According to r2SCAN meta-GGA, CsPbBr3 (space group Cmcm) (+3.6% biaxial strain in the (010) plane, other dimensions held) has a calculated bandgap of 3.07 eV.

At the GGA-PBEsol level, TaV4W (space group F-43m) shows a bulk modulus of 234 GPa.

At the PET-OMat-S (machine-learned potential) level, hexagonal Ti2VAlC2 (space group P63mc) (remark: without LO-TO splitting) shows a top zone-centre optical mode of 664 cm⁻¹.

According to r2SCAN meta-GGA, tetragonal HfZrO4 (space group I-4m2) (at 7.5 GPa) has a cell parameter a of 3.962 Å, a lattice parameter c of 10.39 Å, a ρ of 6.795 g/cm^3, an average nearest-neighbor distance of 2.039 Å, a shortest Hf nearest-neighbour distance of 2.034 Å and a volume change of -3.606 %.

According to GGA-PBEsol, Ta3W3Li4 (space group Amm2) has a calculated bandgap of 0.00 eV.

At the GGA-PBEsol level, hexagonal FeGa2Si (space group P63/mmc) (-3.6% biaxial strain in the (0001) plane) (remark: without LO-TO splitting) shows a top zone-centre optical mode of 454 cm⁻¹.

At the HISS level, orthorhombic BaSrAl4 (space group Imm2) shows a near-Fermi-level density of states (DOS, window half-width ≈ 0.2 eV) of 0.105 states/eV per atom.

According to HSE06 hybrid DFT, tetragonal Ba2V2Se2OF2 (space group I4/mmm) (remark: not the ground state) has a heat of formation of -2.67 eV per atom.

According to PET-MAD-S 1.6+D3(BJ) (machine-learned potential), rhombohedral BeZn3Se4 (space group R3m) has a heat of formation of -0.85 eV per atom.

According to r2SCAN meta-GGA, orthorhombic TiAg (space group Pmma) (+2.4% biaxial strain in the (010) plane, other dimensions held) has a min. optical phonon freq. at Γ (imag. as negative) of 80.21 cm⁻¹.

At the r2SCAN meta-GGA level, rhombohedral BaMg2Cu (space group R3m) (on the lattice of BaMg2Au) shows an electrical resistivity at 300 K of 29.8 μΩ cm.

At the CHGNet 0.3.0 (machine-learned potential) level, chalcopyrite AgInS2 (space group I-42d) (+1.5% shear strain between [100] and [001]) (remark: without LO-TO splitting) shows a top zone-centre optical mode of 240 cm⁻¹.

According to rVV10, orthorhombic OsOI2 (space group Immm) has a V/N of 25.2 Å³/atom.

According to WC, MoPt2-type VPt2 has a V/N of 14.3 Å³/atom. In the lab, VPt2 (Immm) shows a volume of 14.39 Å³/atom (diffraction).

According to GGA-PBEsol, rhombohedral SrThBr6 (space group R-3) (-1% biaxial strain in the (0001) plane) has a min. optical phonon freq. at Γ (imag. as negative) of 32.36 cm⁻¹, a relative permittivity εr (electronic contribution, averaged over directions) of 3.497, a polarization-averaged long-wavelength refractive index of 1.870 and a ne − no of 0.005.

According to N12, Li2Be2PAs (space group P-6m2) has a ΘD (elastic) of 556.5 K.

According to r2SCAN meta-GGA, rhombohedral In4Ga3P7 (space group R3m) has a hole effective mass (harmonic mean over directions) of 0.208 m_0.

According to r²SCAN+D4, trigonal In3N2P (space group P3m1) (+2% uniaxial strain along [11-20]) has a near-Fermi-level density of states (DOS, window half-width ≈ 0.4 eV) of 0.063 states/eV per atom, an E_strain of 2.469 meV/atom and a uniaxial normal stress (compression negative) of 2.199 GPa.

At the r²SCAN+SOC level, monoclinic Ti4SiSn (space group C2/m) shows a V/N of 16.8 Å³/atom.

At the GGA-PBEsol level, CuInSe2 (space group P-4m2) shows a heat of formation of -0.40 eV per atom. Experiment gives CuInSe2 (I-42d) a formation enthalpy of -200 kJ/mol.

At the r2SCAN meta-GGA level, orthorhombic TaV5 (space group Cmmm) (remark: doubtful) shows an electrical resistivity at 300 K of 49.0 μΩ cm.

According to r2SCAN meta-GGA, monoclinic Cs2HOCl (space group P21/m) (on the lattice of Rb2HOCl) has a min. optical phonon freq. at Γ (imag. as negative) of 27.74 cm⁻¹, a relative permittivity εr (electronic contribution, averaged over directions) of 2.754 and a polarization-averaged long-wavelength refractive index of 1.660.

According to GGA-PBEsol, orthorhombic SnGeSSe (space group Pmmn) (at 1.5 GPa) has a V/N of 22.1 Å³/atom.

At the r2SCAN meta-GGA level, ZnAl2O4 spinel (space group Fd-3m) shows a cell parameter a of 8.081 Å, a ρ of 4.616 g/cm^3, an average nearest-neighbor distance of 1.917 Å, a shortest Al nearest-neighbour distance of 1.912 Å and a maximum distance from Al to its first-shell neighbors of 1.912 Å. In experiments on it, a = 8.06 Å (spinel) and the density is 4.5 g/cm³.

At the rVV10 level, hexagonal TiWS2Te2 (space group P-6m2) (remark: without LO-TO splitting) shows a top zone-centre optical mode of 345 cm⁻¹.

According to HSE06 hybrid DFT, cubic NbRuCu4 (space group F-43m) has a near-Fermi-level density of states (DOS, window half-width ≈ 0.2 eV) of 0.428 states/eV per atom.

According to LAK, monoclinic Cd2HgSeTe2 (space group Cm) (remark: doubtful: it includes the strain energy of another functional's geometry) has a heat of formation of -0.45 eV per atom.

At the PET-OMAD-S+D3(BJ) (machine-learned potential) level, monoclinic Ba3SrC8 (space group C2) (+1.8% shear strain between [100] and [010]) (remark: without LO-TO splitting) shows a top zone-centre optical mode of 1866 cm⁻¹.

At the GGA-PBEsol level, monoclinic Cs2AuAlH6 (space group Cm) (on the lattice of Cs2AuGaH6) shows a min. optical phonon freq. at Γ (imag. as negative) of 33.53 cm⁻¹.

At the PBEsol+D3(BJ) level, Mg5ZnTe6 (space group P-31m) (+2% uniaxial strain along [0001]) shows a V/N of 25.1 Å³/atom.

At the HSE06 hybrid DFT level, Sr3Ga2SnSi (space group Imm2) (remark: without LO-TO splitting) shows a top zone-centre optical mode of 274 cm⁻¹.

According to MACE-MPA-0 (machine-learned potential), tetragonal RuIn3 (space group P42/mnm) has a V/N of 22.8 Å³/atom.